B1 La2 Pd4 Pt2 in I4/mmm, no. 139, +2% biaxial strain in the (001) plane; DFT-r2SCAN; volume 17.8 Å³ per atom
C₆H₈O₄ in P1, no. 1, +3.6% biaxial strain in the (010) plane; r2SCAN+D3(BJ) (remark: doubtful); hole mass (harmonic mean over directions) 4.713 m_e
C₅H₁₀N₂O₇P₂ in P1̄, no. 2, at 6 GPa; r2SCAN+D3(BJ); volume 7.6 Å³ per atom; vs observed: C5H10N2O7P2 (P-1) at ambient pressure: volume 9.14 Å³/atom (298 K, diffraction)
C₁₆H₁₂Se₂ in P2₁/c, no. 14; DD-r2SCANH; computed band gap 3.26 eV